Calculations on Nb₃TiC₄ (space group Cmmm, #65) with DFT (r2SCAN) yield a net transport spin polarization along the majority-spin direction of 0.00 %, a min. plasma freq. over all directions of 6.21 eV, a maximum plasma frequency over all directions of 6.35 eV, a ρλ figure of merit of 9.1 10⁻¹⁶ Ω m², a ρλ along the best axis of 8.9 10⁻¹⁶ Ω m² and a ρλ figure of merit along the least favorable axis of 9.2 10⁻¹⁶ Ω m².

Calculations on the (210) surface of CrAsO4 (space group Pnma) with r²SCAN+U yield a surface energy per unit area of 1.2 J m-2.

With derived from AMSET without the carriers' screening of phonons (r²SCAN's bands fitted to HSE06's, with spin-orbit coupling), and from the phonons' Boltzmann equation (r²SCAN+rVV10), we obtain for Cd₄Te₂SeS (space group I4̄2m, #121) a figure of merit zT at 600 K and optimal hole doping, with κl scaled from its 300 K value of 0.256.

Calculations on Al₂K₂Te₃S (space group C2, #5) with r²SCAN+rVV10 yield a mean atomic volume of 33 Å³ per atom.

Calculations on BiSr₄NTe (space group I4mm, #107) with r²SCAN+rVV10 yield a phonon frequency with the largest IR intensity of 313 1/cm, an IR intensity of the strongest mode of 2551 km/mol per formula unit, a volume-normalised total infrared band strength of 19.63 km/mol per Å³, an IR intensity ratio I_max/ΣI of 59 % and a highest Γ-point phonon frequency without LO–TO splitting of 317 1/cm.

With Eliashberg theory (on r²SCAN's linear response, with PBEsol's spin-orbit correction), we obtain for Sc₂SbTe (space group P4/mmm, #123) a γ (r2SCAN, with SOC correction if any) of 5.96 mJ/(mol K²), an anisotropic Migdal–Eliashberg critical temperature Tc (r²SCAN, SOC-corrected where applicable) of 0.4 K, a total EPC strength of 0.31, a superconducting Tc within the isotropic approximation to Eliashberg theory of 0.0 K, a λ × mean-squared phonon energy from r2SCAN (SOC correction included, if any) of 103 meV² and an Allen-Dynes logarithmic average frequency ωln (r2SCAN, any SOC correction included) of 16.0 meV.

Calculations on CuTi₂Si₂ (311) (space group C2/m, #12) with DFT (r2SCAN) yield a work function of 4.2 eV.

Calculations on ZrAs₂ (zirconium diarsenide) (space group Pnma, #62) with DFT (r2SCAN) yield a ρ_calc of 6.95 g cm⁻³, a ΔE vs. competing phases of -71 meV per atom, an atomisation energy per atom of 4.77 eV per atom and an electronic DOS g(EF) of 0.12 per eV per atom.

With DFT (r2SCAN), we obtain for Mn₃Ta₅ (112) (space group P4/mmm, #123) (spin-unpolarized) a work function of 3.8 eV.

With DFT (r2SCAN), we obtain for InCo₂Mg₂ (space group P4/mbm, #127) a net magnetic moment μ of 0.0 μB per atom.

With hybrid DFT (HSE06), we obtain for Cu₃Ra₂O₅ (space group Cmmm, #65) a thermal-conductivity-weighted median phonon mean free path at 300 K from HSE06 BTE calculations of 24.8 nm and a 4-phonon scattering normalised by total scattering for heat-transporting modes at 300 K (phonon Boltzmann equation, HSE06 hybrid DFT) of 7.7 %.

Calculations on ordered Ti₂Ga₂.₅Al₀.₅ (space group P4/m, #83) with DFT (r2SCAN) yield a net transport spin polarization along the majority-spin direction of 0.00 %, a min. plasma freq. over all directions of 2.85 eV, a maximum plasma frequency over all directions of 3.78 eV, a ρλ figure of merit of 16.2 10⁻¹⁶ Ω m², a ρλ along the best axis of 14.9 10⁻¹⁶ Ω m² and a ρλ figure of merit along the least favorable axis of 19.7 10⁻¹⁶ Ω m².

With DD-RSH-CAM with spin-orbit coupling, we obtain for stannite-type CZGS a calculated band gap Eg of 2.1 eV. When it is measured, the band gap is 2.25 eV (stannite, 300 K, direct).

Calculations on TaBa₂O₄ (space group I4/mmm, #139) with DFT (r2SCAN) yield a shear modulus G of 57 GPa and a modulus of elasticity in tension of 149 GPa.

With DFT (PBEsol), we obtain for AlNi₇ (space group I4/mmm, #139) an E_form of -0.2 eV per atom.

With r²SCAN+rVV10, we obtain for hemimorphite (Zn₄Si₂O₇(OH)₂·H₂O) a ρ_calc of 3.52 g cm⁻³, a ΔE vs. competing phases of 18 meV per atom and an atomisation energy per atom of 4.59 eV per atom. As measured, it has a density of 3.482 g/cm³ (hemimorphite, 298 K, X-ray diffraction).

Calculations on spinel MgSc2Se4 (space group Fd-3m) with hybrid DFT (HSE06) yield a calculated minimum vertical gap between the valence and conduction bands of 2.03 eV and a calculated band gap with SOC of 1.88 eV. Measurements on it find an optical gap of 2.3 eV (a weak edge, below a stronger one near 2.8 eV, at 295 K, from a Tauc plot of absorption, on a powder).

With r²SCAN+DMFT at 600 K with a fixed double counting, we obtain for Mn2Ni (space group Pnma) a daylight transmittance of a 10 nm film of the metal from dynamical mean-field theory of 19 %, a PM-phase bandgap Eg in the DMFT calculation of optical spectra of 0.0 eV, a ratio of DMFT to DFT optical spectral weight up to 0.5 eV of 61 %, a DMFT absorption coefficient at 5000 nm of 26.1 per μm, a R(5000 nm) from DMFT of 83 % and a flat-surface solar absorptivity calculated by DMFT of 34.1 %.

With DFT (r2SCAN), we obtain for fluorite cadmium(II) fluoride a r2SCAN electronic dielectric constant of 2.65. Measurements on it find an electronic permittivity of 2.4 (fluorite).

With ensemble Monte Carlo (on r²SCAN's valleys corrected by HSE06), we obtain for hexagonal gallium(III) nitride a mean electron velocity over the first 50 nm of travel (E = 300 kV/cm) of 3.89 10⁷ cm/s and an electron drift velocity vd at E = 300 kV/cm of 2.48 10⁷ cm/s.

Calculations on rock-salt yttrium antimonide (space group Fm3̄m, #225) with r²SCAN+rVV10 yield a shear modulus G of 41 GPa and a modulus of elasticity in tension of 102 GPa.

With hybrid DFT (HSE06), we obtain for cubic aluminium fluoride a calculated minimum vertical gap between the valence and conduction bands of 11.00 eV. In experiments on AlF3 (R-3c), the band gap is 11.0 eV (approximate value).

With DFT (r2SCAN), we obtain for BeZn₂SrO₄ (space group I4̄2m, #121) a lattice thermal conductivity along the most conductive direction at 300 K (BTE, r2SCAN) of 8.30 W/m·K.

Calculations on VMg₂Cl₆ (space group C2/m, #12) with Boltzmann equation in r²SCAN+U+rVV10 (remark: without scattering by spins) yield a r2SCAN+U BTE phonon thermal conductivity κph in the direction of poorest heat conduction at 300 K of 1.19 W/m·K and a directionally averaged κL at 300 K (BTE, r2SCAN+U) of 7.25 W/m·K.

Calculations on alpha-Zr₅Si₄ with r²SCAN, harmonic yield a maximum phonon frequency (r2SCAN) of 402 1/cm, a lowest wavenumber of the cell-doubling phonons calculated with r2SCAN (negative if imaginary) of 47 1/cm, a ratio of upper to lower edge energy of the lowest-energy phonon gap with the r2SCAN meta-GGA (taken as 1 if gapless) of 1.06 and a CV per unit volume at 298 K (r²SCAN, harmonic) of 1.994 MJ/(m³·K).

With DFT (r2SCAN), we obtain for SnHf₃O₈ (31̄0) (space group P1̄, #2) a surface energy per unit area of 1.4 J m-2.

Calculations on TaSc₄N₅ (space group Immm, #71) with DFT (r2SCAN) yield a phonon-limited resistivity at 300 K along the most conductive direction (r2SCAN) of 30.18 μΩ-cm, a resistivity anisotropy ρ_max/ρ_min (r2SCAN) of 3.70, a Ziman resistivity ρe-ph at T = 77 K (r²SCAN) of 7.51 μΩ-cm, a temperature coefficient of the phonon-limited resistivity at 300 K in r2SCAN of 0.391 % per K, a Drude relaxation time at 300 K (r2SCAN) of 5.0 fs and an intraband plasma energy at the r2SCAN level of 4.59 eV.

With Boltzmann equation in r²SCAN, with Zn's mass set to 24.3, we obtain for zinc metagermanate ilmenite (temperature: 300, grain: 20, mass of: Zn, mass: 24.3) a wave-like tunneling fraction of the lattice thermal conductivity at 300 K from the Boltzmann transport equation in r2SCAN with the mass of one element altered of 4.00 %, a Γ_4ph/Γ_total of heat-carrying phonons at 300 K (r2SCAN, BTE, mass of one element changed) of 8.0 %, a mean free path above which phonons carry half of the heat at 300 K (Boltzmann transport equation, r²SCAN, altered mass for one element) of 41.0 nm, a BTE-calculated LTC along the a axis at 300 K using r2SCAN with one element assigned a different mass of 13.97 W/m·K, a b-axis lattice thermal conductivity at 300 K (BTE, r2SCAN) with the atomic mass of one element changed of 13.97 W/m·K and a κL along c at 300 K (r2SCAN BTE, mass of one atomic species changed) of 8.95 W/m·K.

Calculations on AuYSb (space group P6₃/mmc, #194) with DFT (r2SCAN) yield a mean atomic volume of 25 Å³ per atom.

With r²SCAN+U+rVV10, we obtain for V₂MgO₅ (space group Cmcm, #63) a net magnetic moment μ of 0.0 μB per atom.

Calculations on CdCN2 (space group R-3m) with hybrid DFT (HSE06) yield a mean atomic volume of 13 Å³ per atom. Measurements on CdCN2 (R-3m) find a volume of 13.10 Å³/atom (diffraction).

With G₀W₀@r²SCAN, we obtain for Al₁₂CdO₁₉ (space group P6₃/mmc, #194) a calculated direct–fundamental quasiparticle gap difference (G₀W₀, electron–hole interaction neglected) of 0.00 eV.